{"compound": "Y-Cu-Zn compound YCu2Zn3", "space_group": "P6/mmm", "system": "cadmium incorporated on the copper sublattice, on 1 of 12 sublattice sites", "method": "PBEsol", "density of states within about 0.4 eV of the Fermi energy [states/eV per atom]": 0.439}
{"compound": "Mg5VO6 (magnesium vanadium oxide)", "space_group": "C2/m", "method": "PBEsol", "heat of formation [eV per atom]": -2.56}
{"compound": "Nb-V-In compound NbV4In", "space_group": "F-43m", "system": "neutral vanadium on the niobium site, relative to the pure elements, supercell of 24 atoms", "method": "HSE06", "remark": "doubtful: it includes the strain energy of another functional's geometry", "defect formation enthalpy ΔHf [eV]": 0.79}
{"compound": "In2Ga5As6Sb", "space_group": "Cm", "system": "neutral hydrogen interstitial, relative to the pure elements, supercell of 42 atoms", "method": "HSE06", "remark": "doubtful: it includes the strain energy of another functional's geometry", "defect formation enthalpy ΔHf [eV]": 1.93}
{"compound": "orthorhombic zinc germanium nitride", "system": "(0 1 0) slab, 12.8 Å thin film", "method": "PBEsol", "IP [eV]": 6.07}
{"compound": "Ca-Au-Ag compound CaAu10Ag2", "space_group": "P-1", "system": "zinc incorporated on the silver sublattice, on 1 of 4 sublattice sites", "method": "r²SCAN+SOC", "density of states within about 0.4 eV of the Fermi energy [states/eV per atom]": 0.269}
{"compound": "Sr4BiTe3 (strontium bismuth telluride)", "space_group": "Pm-3m", "system": "neutral tellurium on the strontium site (next to 2 Bi and 4 Te), 32-atom supercell", "method": "HSE06", "density of states within about 0.4 eV of the Fermi energy [states/eV per atom]": 0.409}
{"compound": "FeSi-type ruthenium monosilicide", "method": "PBEsol", "calculated widest DOS gap near the Fermi level EF [eV]": 0.224, "calculated energy of the lowest unoccupied state relative to the highest occupied state [eV]": 0.224, "measured": "band gap = 0.26 eV (electrical transport)"}
{"compound": "Ca2Mg10AlGa3", "space_group": "C2", "method": "PET-OMat-S (machine-learned potential)", "bulk modulus B [GPa]": 38}
{"compound": "Mo3Te2Se4", "space_group": "Cm", "method": "rev-vdW-DF2", "harmonic average of the effective mass of holes over crystal directions [m_e]": 1.146}
{"compound": "Ba2MgH6 (barium magnesium hydride)", "space_group": "P-3m1", "method": "PBEsol", "energy at which optical absorption first reaches 10 per micrometre [eV]": 3.457, "spectral reflectance at 589 nm [%]": 18.60, "n at 589 nm": 2.517, "Im(ñ) at 589 nm": 0.000, "n at 193 nm": 1.705, "Im(ñ) at 193 nm": 1.512}
{"compound": "Mg-Ti-Zn compound MgTiZn2", "space_group": "Fm-3m", "system": "(1 1 0) slab, 8.9 Å thin film", "method": "PET-MAD-S 1.6 (machine-learned potential)", "surface energy per unit area [J/m²]": 1.29}